First-principles data

r2SCAN meta-GGA predicts that Zr5AuSb3(10-10) surface (space group P6_3/mcm, no. 193) has a surface formation energy of 1.23 J/m². r2SCAN meta-GGA gives Y3Ni2In3(0001) surface (space group P-62m, no. 189) (spin polarisation off) a surface formation energy of 1.30 J/m². r2SCAN meta-GGA gives Sr2NiScPO3 (space group P4/nmm) a volume per atom of 15.5 Å3/atom. r2SCAN meta-GGA gives the (110) surface of Ni5Si2 (space group Cccm) (no spin) a surface formation energy of 1.95 J/m². r2SCAN+rVV10 predicts that Sc3AsS2 (space group Immm, no. 71) has a net spin moment of 0.00 μB per atom. r2SCAN meta-GGA gives the (102) surface plane of MgGeP2 (magnesium germanium phosphide) (space group I-42d, no. 122) an adsorption energy of the undissociated H2 molecule with the r²SCAN meta-GGA of -0.13 eV. r2SCAN+rVV10 predicts that MgCdZn2Se4 (space group I-4) (remark: no self-trapped carrier was found) has a STH binding energy of 0.00 eV. r2SCAN meta-GGA gives Zr2BTe (space group P6_3/mmc, no. 194) a volume per atom of 19.4 Å3/atom. r2SCAN+rVV10 predicts that NbSe2Cl2 (space group P-1, no. 2) has a modulus of elasticity in shear of 17 GPa and an elastic modulus of 44 GPa. r2SCAN+U+rVV10 predicts that rhombohedral chromium(III) chloride (remark: the magnetic order is undecided) has a largest site-resolved magnetic moment of 2.74 Bohr magnetons, a saturation magnetization of 0.39 T and an E(lowest non-FM order) − E(FM) of 0.0 meV per magnetic atom. Measurements on CrCl3 (R-3) find an ordered moment of 2.86 μB (single crystal, for Cr, 5.5 K, single-crystal neutron diffraction) and a saturation magnetisation of 0.39 T (BiI3 type). r2SCAN meta-GGA predicts that Cu5Au4Al(110) surface (space group P4/m, no. 83) has a surface formation energy of 1.37 J/m². r2SCAN meta-GGA gives CaGe2O5 (space group P-1, no. 2) a volume per atom of 11.4 Å3/atom. Experiment gives it a volume of 11.35 Å³/atom (diffraction). r2SCAN meta-GGA gives CaHfSb2 (space group R-3m, no. 166) a volume per atom of 28.0 Å3/atom. r2SCAN meta-GGA gives Ba8SrAu4ZrO16 (space group P1, no. 1) a formation energy of -2.18 eV atom⁻¹. HSEsol gives Ca8Y7Bi8GaSe32 (space group Cm, no. 8) a computed VBM–CBM gap of 1.56 eV. G0W0@r2SCAN, before the exciton gives ilmenite-type MgGeO3 (space group R-3) a computed QP gap E_g (G₀W₀, no e–h interaction) of 7.01 eV.